DFT results

## tetragonal HfGeZr₂S₈ (space group P4̄2m), point defect V_S[0] (4-fold site), simulation box of 24 atoms
revPBE results
calculated max. energy gap near E_F: 0.863 eV
calculated HOMO-LUMO energy gap ΔE_HL: 0.863 eV

## hcp Ni (space group P63/mmc)
r²SCAN results
density of electronic states g(E) within roughly 0.2 eV on either side of the Fermi level: 1.597 states/eV per atom
mean Fermi velocity ⟨v_F⟩: 2.606 10⁵ m/s
spin polarization near the Fermi level: -82.39 %
largest atomic spin magnetic moment: 0.722 Bohr magnetons
experimental value: Ni (Fm-3m): ordered moment = 0.62 μB (for Ni, neutron scattering)

## orthorhombic W₄Ge₃Si₅ (space group Amm2)
r²SCAN results
unit cell dimension a: 3.253 Å
b-axis lattice constant: 6.512 Å
unit-cell edge length c: 15.89 Å

## face-centered cubic zirconium (0 0 1) surface, 8.9 Å thick
PBEsol results
surface energy per unit area: 1.56 J m⁻²
experimental value: Zr (α (hcp), P63/mmc): mean surface energy = 1.9 J/m²

## cubic HfNF (space group F4̄3m), point defect Y_Hf, 1-in-16 replacement
PBEsol results
unit cell dimension a: 5.147 Å
avg. dopant–NN distance (8 neighbors): 2.311 Å
volume change per atom: 1.224 %

## rhombohedral In₂PSb (space group R3m), point defect Sn_In (next to 1 P and 3 Sb), dopant: Sn, 7.14%
PBEsol results
unit cell dimension a: 4.407 Å
unit-cell edge length c: 21.50 Å
avg. dopant–NN distance (4 neighbors): 2.726 Å
volume change per atom: 0.906 %

## anhydrite (anhydrous calcium sulfate)
LDA results
calculated max. energy gap near E_F: 5.902 eV
calculated HOMO-LUMO energy gap ΔE_HL: 5.902 eV

## orthorhombic CrCoS₂Br₂ (space group Pmm2)
rev-vdW-DF2 results
magnetization M: 0.50 μB/atom

## cubic NiPS (space group P2₁3), point defect Br_S, 1-in-8 replacement
SevenNet-l3i5 (machine-learned potential) results
energy of substitution: 1.05 eV

## MoWTa, (010) film, ~14 Å thick, indexed on the ordered crystal's axes, outermost Mo replaced by Ru
AM05 results
vacuum work function: 4.25 eV

## rhombohedral BiSnSbTe₄ (space group R3m), sheet, 2 layers thick
rev-vdW-DF2 results
remark: doubtful
CBM depth below vacuum: 4.59 eV

## ZnH2O2, neutral O vacancy in a sheet, 35-atom cell, from the pure elements
r²SCAN results
remark: doubtful: it includes the strain energy of another functional's geometry
formation enthalpy: 3.69 eV

## rhombohedral AgLi (101̄0) surface (space group R3̄m), 6.8 Å thick
PBEsol results
vacuum work function: 3.40 eV

## germanium(II) telluride (GeTe), (11-20) film, ~10 Å thick
RPBE results
VBM depth below vacuum: 4.60 eV

## monoclinic Ge₃Si (space group Cm), point defect Ga_Ge (site 6 of 9), dopant: Ga, 5.56%
GFN1-xTB (tight binding) results
calculated HOMO-LUMO energy gap ΔE_HL: 0.000 eV

## trigonal In₂PAs (112̄0) surface (space group P3m1), 4.2 Å thick
LDA results
CBM depth below vacuum: 3.78 eV

## orthorhombic AgLiF₂ (1 0 0) surface (space group Pmn2₁), 7.8 Å thick
rSCAN results
VBM depth below vacuum: 6.26 eV

## monoclinic Ga₃AlAs₄ (space group Cm)
SCAN results
calculated band gap: 1.01 eV
experimental value: Ga0.75Al0.25As (alloy, F-43m): band gap = 1.81 eV (film, 300 K, direct, reflectivity)

## trigonal TiSTe (space group P3m1), sheet, 3 layers thick
rVV10 results
cleaving energy: 0.43 J m⁻²

## kesterite copper nickel tin selenide
PBE results
density of electronic states g(E) within roughly 0.4 eV on either side of the Fermi level: 0.599 states/eV per atom

## rhombohedral In₂Y₃N₅ (space group R3̄m), point defect Cd_In, 1-in-6 replacement
r²SCAN results
energy of substitution: 1.82 eV

## cubic AlSc₃ (1 1 1) surface (space group Pm3̄m), 12.6 Å thick
PET-OMat-S (machine-learned potential) results
surface energy per unit area: 1.17 J m⁻²

## bcc molybdenum (1 1 0) surface, 4.5 Å thick
PBE results
mean nearest-neighbour (NN) spacing: 2.559 Å
extent of the slab's atomic coordinates along the surface normal: 2.012 Å
min. internuclear distance: 2.559 Å

## IrTiO₄, (100) film, ~10 Å thick ({110} of the parent tetragonal lattice), outermost O replaced by S
PBEsol results
vacuum work function: 6.22 eV